Within r2SCAN+D3(BJ), β-CuAlO$_{2}$ (remark: doubtful: the result may owe much to the strain of another method's geometry) is found to have a calculated lowest direct band-gap energy E$_{dir}$ of 0.433 eV.
Within HSE06+D3, Zn$_{3}$Ga$_{3}$Te$_{2}$SeI$_{3}$ (P31m) is found to have a calculated lowest direct band-gap energy E$_{dir}$ of 1.921 eV.
Within PBEsol0, CsSnBr$_{3}$ (I4/mcm) is found to have a calculated lowest direct band-gap energy E$_{dir}$ of 1.514 eV.
In$_{3}$Al$_{3}$P$_{2}$Sb$_{4}$ (P3m1) (at 1.5 GPa) was studied in HISS, where its calculated lowest direct band-gap energy E$_{dir}$ equals 0.537 eV.
Within r2SCAN+D3(BJ), MgZn3SeTe3 (R3m) is found to have a calculated lowest direct band-gap energy E$_{dir}$ of 1.917 eV.
ordered In$_{0.4}$Ga$_{0.6}$As$_{0.2}$P$_{0.8}$ (Imm2) was studied in LDA, where its calculated lowest direct band-gap energy E$_{dir}$ equals 0.510 eV.
Within HSE06, CdGa4P4Se (R3m) (-1% uniaxial strain along [0001]) is found to have a calculated lowest direct band-gap energy E$_{dir}$ of 2.134 eV.
Within PBEsol, ordered Ga$_{0.75}$Al$_{0.25}$N (I-42m) is found to have a calculated lowest direct band-gap energy E$_{dir}$ of 2.297 eV. When Ga0.75Al0.25N (alloy, P63mc) is measured, the band gap is 3.95 eV (film, 106 nm, 300 K, spectroscopic ellipsometry).
ordered Ga$_{0.5}$Al$_{0.5}$N (R-3m) (at 8 GPa) was studied in PBEsol, where its calculated lowest direct band-gap energy E$_{dir}$ equals 3.000 eV.
BSF (R3m) (on the lattice of BSeF) was studied in HSE06+D3(BJ), where its calculated lowest direct band-gap energy E$_{dir}$ equals 5.258 eV.
BaP$_{3}$ (C2/m) was studied in HSE06, where its calculated lowest direct band-gap energy E$_{dir}$ equals 1.359 eV.
Within TM, AlNbO$_{4}$ (I4$_{1}$md) is found to have a calculated lowest direct band-gap energy E$_{dir}$ of 2.144 eV.
Within r2SCAN, CaO$_{2}$ (Cmcm) (-1.5% biaxial strain in the (001) plane) is found to have a calculated lowest direct band-gap energy E$_{dir}$ of 3.438 eV.
Within DD-r2SCANH, TlHF2 (R-3m) (-1% uniaxial strain along [0001]) is found to have a calculated lowest direct band-gap energy E$_{dir}$ of 7.654 eV.
Within HSE06, Ta2O5 (Pmmn) (+1.5% uniaxial strain along [010]) is found to have a calculated lowest direct band-gap energy E$_{dir}$ of 4.419 eV. In the lab, unstrained Ta2O5 (Amm2) shows a band gap of 4.0 eV (powder, diffuse reflectance).
CsK2Cu3As2 (R-3m) (at 8 GPa) was studied in B3LYP, where its calculated lowest direct band-gap energy E$_{dir}$ equals 2.087 eV.
Within optB88-vdW, Cd$_{2}$BN$_{2}$Cl (C2/c) is found to have a calculated lowest direct band-gap energy E$_{dir}$ of 1.684 eV.
Within PBEsol, InAl$_{2}$P$_{2}$As (I-4m2) is found to have a calculated lowest direct band-gap energy E$_{dir}$ of 1.655 eV.
Within r2SCAN, InVO$_{4}$ (Pnc2) is found to have a calculated lowest direct band-gap energy E$_{dir}$ of 2.688 eV.
α-AgAlO$_{2}$ (+1.6% biaxial strain in the (0001) plane) was studied in r2SCAN+D3(BJ), where its calculated lowest direct band-gap energy E$_{dir}$ equals 3.378 eV.
GaAl2Bi3 (Imm2) (on the lattice of GaAl2Sb3) was studied in HSE06, where its calculated lowest direct band-gap energy E$_{dir}$ equals 0.379 eV.
Within HSE06, Cs2Na2Mg4As3P (I4mm) (at 2 GPa) is found to have a calculated lowest direct band-gap energy E$_{dir}$ of 1.710 eV.
InGaAlN$_{3}$ (Cm) (+0.8% biaxial strain in the (010) plane) was studied in r2SCAN, where its calculated lowest direct band-gap energy E$_{dir}$ equals 1.563 eV.
Within r2SCAN, YAgO$_{2}$ (P2/m) is found to have a calculated lowest direct band-gap energy E$_{dir}$ of 1.859 eV.
monoclinic SbAsV₂O₈ (P2) was studied in HSE06, where its calculated lowest direct band-gap energy E$_{dir}$ equals 3.407 eV.
Within HSE06, ordered Sc$_{0.25}$Ga$_{0.5}$Al$_{0.25}$N (I-4) (on the lattice of ScIn2AlN4) is found to have a calculated lowest direct band-gap energy E$_{dir}$ of 3.370 eV.
ordered Cd$_{0.5}$Zn$_{0.5}$Se$_{0.25}$Te$_{0.75}$ (R3m) was studied in TASK, where its calculated lowest direct band-gap energy E$_{dir}$ equals 1.397 eV.
LiO2Cl (Cmcm) was studied in HSE06, where its calculated lowest direct band-gap energy E$_{dir}$ equals 5.099 eV.
Rb$_{2}$KTlCl$_{4}$ (P2/m) (on the lattice of Rb2KTlBr4) was studied in RS-DDH, where its calculated lowest direct band-gap energy E$_{dir}$ equals 6.920 eV.
Within HSE06+D3(BJ), Al4Se3S (Cm) is found to have a calculated lowest direct band-gap energy E$_{dir}$ of 2.117 eV, a hole eff. mass (directional harmonic avg.) of 0.460 m_e, a G$_{H}$ of 22.62 GPa, a VRH Young's modulus of 56.39 GPa and a ν$_{H}$ of 0.246.
Pb$_{2}$Nb$_{2}$O$_{7}$ (C2/m) (on the lattice of Sn2Nb2O7) was studied in evGW0@r2SCAN, where its calculated lowest direct band-gap energy E$_{dir}$ equals 4.371 eV.
Within LAK, ZrSi$_{5}$C$_{6}$ (R3) (on the lattice of TiSi5C6) is found to have a calculated lowest direct band-gap energy E$_{dir}$ of 2.466 eV.